Computed values

- LaV<sub>2</sub>B<sub>6</sub> [Immm]: GGA-PBE ΔH<sub>f</sub> -0.65 eV/atom
- MnRhO<sub>3</sub> [R3]: r2SCAN+U magnetic moment per atom 0.80 μ_B/atom
- Os<sub>2</sub>WSi [Pnma]: GGA-PBE mass density 16.89 g/cc, decomposition energy (negative if stable) 227 meV/atom, atomization energy per atom 7.42 eV/atom, DOS(E<sub>F</sub>) 0.36 per eV per atom
- stannite Cu<sub>2</sub>ZnSiTe<sub>4</sub>: HSEsol ΔH<sub>f</sub> -0.29 eV/atom
- FeRh<sub>2</sub>O<sub>6</sub> [P4<sub>2</sub>/mnm]: r²SCAN ΔH<sub>f</sub> -1.08 eV/atom
- LiAl(CN2)2 [C2/m]: r2SCAN+rVV10 ΔH<sub>f</sub> -0.66 eV/atom
- V3Al [Fm-3m]: r²SCAN maximum magnetic moment on an individual atom 1.88 μB, μ<sub>0M</sub> 0.00 T, energy change from FM to the most stable non-FM ordering -270 meV per magnetic atom
- La<sub>2</sub>SbH<sub>3</sub> [P-3m1]: r2SCANh calculated VBM–CBM gap 1.42 eV
- Tl<sub>2</sub>InBr<sub>3</sub> [Cmcm]: an optimally tuned hybrid (PBE-based) tuned fraction of short-range exact exchange 37.7 %, spread Ω of the Wannier function used in the optimal tuning 2.45 Å²
- PbBiCuFe<sub>2</sub>S<sub>6</sub> [Cm], transition: Néel: r2SCAN fit to orders, Monte Carlo T_N from exchange constants fitted to spin-configuration energies 674 K
- Fe<sub>3</sub>NiZnB<sub>4</sub> [Imm2]: r²SCAN magnetic moment per atom 0.62 μ_B/atom
- LaBiNi<sub>2</sub>O<sub>6</sub> [Pc]: r2SCAN+U ΔH<sub>f</sub> -1.82 eV/atom
- Na<sub>2</sub>PdH<sub>3</sub> [Cmmm]: r2SCANh magnetic moment per atom 0.00 μ_B/atom
- LaCu3Mn4O12 [P-1]: r²SCAN mass density 6.29 g/cc, decomposition energy (negative if stable) 38 meV/atom, atomization energy per atom 5.00 eV/atom, DOS(E<sub>F</sub>) 0.19 per eV per atom
- NaOsO<sub>3</sub> [R-3], non-spin-polarized: r²SCAN mass density 6.95 g/cc, atomization energy per atom 4.89 eV/atom, DOS(E<sub>F</sub>) 0.423 per eV per atom
- K<sub>2</sub>Ga<sub>3</sub> [I4/mmm]: r2SCAN+rVV10 mean atomic volume 26.8 Å³/atom
- CeIn4 [Imma]: GGA-PBE mass density 7.55 g/cc, decomposition energy (negative if stable) 35 meV/atom, atomization energy per atom 3.03 eV/atom, DOS(E<sub>F</sub>) 1.56 per eV per atom
- Mn<sub>2</sub>Au [P6<sub>2</sub>22]: GGA-PBE mean atomic volume 15.3 Å³/atom; vs observed: Mn2Au (I4/mmm): volume 15.76 Å³/atom (diffraction)
- Tb4Nb2O11 [P1]: GGA-PBE mass density 7.12 g/cc
- Mg2NF [I41/amd]: GGA-PBE magnetic moment per atom 0.00 μ_B/atom
- V<sub>2</sub>CP MAX phase, non-spin-polarized: r²SCAN mass density 5.46 g/cc, atomization energy per atom 5.87 eV/atom, DOS(E<sub>F</sub>) 0.41 per eV per atom; vs observed: V2CP (P63/mmc): density 5.38 g/cm³ (theoretical density from lattice parameters)
- Fe3GaN [R-3m]: r²SCAN ΔH<sub>f</sub> -0.09 eV/atom
- C<sub>4</sub>N<sub>4</sub>Se [C2/c]: r2SCAN+D4 mean atomic volume 16.8 Å³/atom
- Ca<sub>2</sub>NiCoN<sub>2</sub> [Pmmm]: r²SCAN mass density 4.23 g/cc, decomposition energy (negative if stable) -3 meV/atom, atomization energy per atom 4.59 eV/atom
- TlBiS<sub>2</sub> [R-3m]: r²SCAN modulus of rigidity (G) 24 GPa, elastic modulus 61 GPa
- Be<sub>2</sub>As<sub>2</sub>O<sub>7</sub> [Imm2]: r2SCAN+rVV10 magnetic moment per atom 0.00 μ_B/atom
- LiCo<sub>2</sub>O<sub>4</sub> [C2/c]: HSE electronic band gap at the HSE06 level 2.57 eV
- NpPd<sub>2</sub>Ge<sub>2</sub> [I4/mmm]: GGA-PBE mass density 10.56 g/cc, decomposition energy (negative if stable) -17 meV/atom, atomization energy per atom 4.47 eV/atom, DOS(E<sub>F</sub>) 1.08 per eV per atom
- KRuO3 [R-3]: r²SCAN mass density 4.30 g/cc, atomization energy per atom 4.48 eV/atom
- FeF3 [Fd-3m]: r²SCAN maximum magnetic moment on an individual atom 4.01 μB, μ<sub>0M</sub> 0.00 T, energy change from FM to the most stable non-FM ordering -117 meV per magnetic atom; vs observed: ordered moment 3.32 μB (pyrochlore, for Fe, neutron diffraction); FeF3 (R-3c): saturation magnetisation 0.004 T (300 K)
- ScTiN2 [R-3m]: r²SCAN ΔH<sub>f</sub> -2.04 eV/atom
- Ti<sub>4</sub>NiP [P4/mcc]: r²SCAN mean atomic volume 14.7 Å³/atom